Calculated properties

Within SevenNet-0 (machine-learned potential), Cs₃SO₄H (P-43m) (in the unit cell of Cs₃SO₄F) (remark: without LO-TO splitting) is found to have a maximum zone-center phonon frequency (no LO-TO splitting) of 971 cm-1.

Within r2SCAN meta-GGA, LaZrCo2Ga2 (P-3m1) is found to have a min. optical phonon freq. at Γ (imag. as negative) of 90.55 cm-1.

Within PET-MAD-S 1.6+D3(BJ) (machine-learned potential), SrMgNBr (R-3m) is found to have a heat of formation of -1.42 eV per atom.

LiVF₆ (Fm-3m) was studied in HSE06 hybrid DFT, where its computed band gap equals 5.03 eV.

Within DFT (PBEsol), TiSiC₂ (R3m) (P = 3 GPa) is found to have a cell volume per atom of 11.4 Å3/atom.

Within DFT (PBEsol), Cs₂KAlCl₆ (Fm-3m) is found to have a static k value of 8.5.

Within TPSS, NaSr₂LiCl₆ (R3) (remark: doubtful: it includes the strain energy of another functional's geometry) is found to have a heat of formation of -2.25 eV per atom.

Within DFT (PBEsol), vacancy-ordered double perovskite cesium hexabromoplatinate(IV) (Fm-3m) is found to have a VRH Poisson's ratio of 0.254, a vL (polycrystal) of 1.958 km/s, a S-wave velocity of the polycrystalline material of 1.124 km/s and a Debye temperature from elastic wave velocities of 115.6 K.

Ba4AuZn (P4/mmm) was studied in PET-OMat-S (machine-learned potential), where its compression modulus equals 16 GPa.

Within HSE06+D3, RuO4 (I-42m) (at 1.5 GPa) is found to have a relative volume variation of -10.86 %.

3R graphite (carbon) ([1-100]–[11-20] shear strain: +2.25%) was studied in optB88-vdW, where its computed band gap equals 0.00 eV. In experiments on unstrained C (diamond, Fd-3m), the band gap is 5.5 eV (300 K).

CaBiSbF₈ (Cm) was studied in r2SCAN+D3(BJ), where its computed Eg^dir equals 5.372 eV.

Within HSE06 hybrid DFT, Mn₆InGaC₂ (Fm-3m) (under uniaxial strain of +2% in the [001] direction) is found to have a cell volume per atom of 14.9 Å3/atom.

Within rMS-RPBEl, CaMgAgY (F-43m) (+3.6% uniaxial strain along [110], other dimensions held) is found to have an electronic density of states near the Fermi level (within about 0.2 eV) of 0.817 states/eV per atom, a mean Fermi speed of 4.362 10⁵ m/s, a strain energy of 7.388 meV per atom and a longitudinal stress in uniaxial tension (+) or compression (−) of 2.318 GPa.

Mg₂Zn₂TeS₃ (Cm) was studied in DFT (PBEsol) (remark: doubtful), where its average high-frequency dielectric constant equals 5.688 and its static refractive index n(0) averaged over directions equals 2.385.

Within HSE06 hybrid DFT, HfWCu4 (F-43m) is found to have a net magnetization of 0.58 Bohr magnetons per atom.

Within MS0, Pd₂NiRu₅ (I4/mmm) (remark: doubtful: it includes the strain energy of another functional's geometry) is found to have a heat of formation of 0.22 eV per atom.

Ta2Nb2CN (P3m1) (-2% biaxial strain in the (0001) plane) was studied in DFT (PBEsol), where its min. optical phonon freq. at Γ (imag. as negative) equals 75.34 cm-1.

Ta₃NbRh₄ (I4/mmm) was studied in MS1, where its electronic density of states near the Fermi level (within about 0.2 eV) equals 0.751 states/eV per atom.

Within optB88-vdW, Sn₂Ge₉Si (P3m1) is found to have a cell volume per atom of 25.9 Å3/atom.

Within r2SCAN+D3(BJ), Sn₃SSe₅ (R3) is found to have a heat of formation of -0.47 eV per atom.

NbBrCl (P3m1) was studied in rVV10, where its compression modulus equals 42 GPa.

Within HSE06 hybrid DFT, WC-type molybdenum monophosphide (under uniaxial strain of +1.6% in the [1-100] direction) is found to have a computed band gap of 0.00 eV. Experimentally, unstrained MoP (P-6m2) has a band gap of 0 eV (a metal, no gap).

Within SevenNet-l3i5 (machine-learned potential), PbB₂ZrO₆ (R-3) is found to have a Hill shear modulus of 42.16 GPa, a modulus of elasticity (Hill average) of 111.2 GPa, a single-crystal elastic constant C11 of 209.4 GPa, a single-crystal elastic constant C12 of 77.43 GPa, a single-crystal elastic constant C13 of 74.38 GPa and a single-crystal elastic constant C33 of 105.6 GPa.